{"formula": "C₁₅Bi₂O₁₅W₃", "sg": "P1̄", "case": "at 1 GPa", "xc": "r2SCAN+rVV10", "volume per atom [Å³/atom]": 15.6, "expt.": "C15Bi2O15W3 (P-1) at ambient pressure: volume 17.61 Å³/atom (diffraction)"}
{"formula": "Au3Mg", "sg": "I4/mmm", "case": "+2% uniaxial strain along [001]", "xc": "OFR2", "volume per atom [Å³/atom]": 17.0, "expt.": "unstrained Au3Mg (Cmcm): volume 16.92 Å³/atom (diffraction)"}
{"formula": "Mg₂Hg₂STe₃", "sg": "P3m1", "xc": "HSE06", "volume per atom [Å³/atom]": 32.0}
{"formula": "Ga₂SeS", "sg": "P2/m", "case": "[010] axis strained uniaxially by -0.5%", "xc": "PBEsol", "volume per atom [Å³/atom]": 21.1}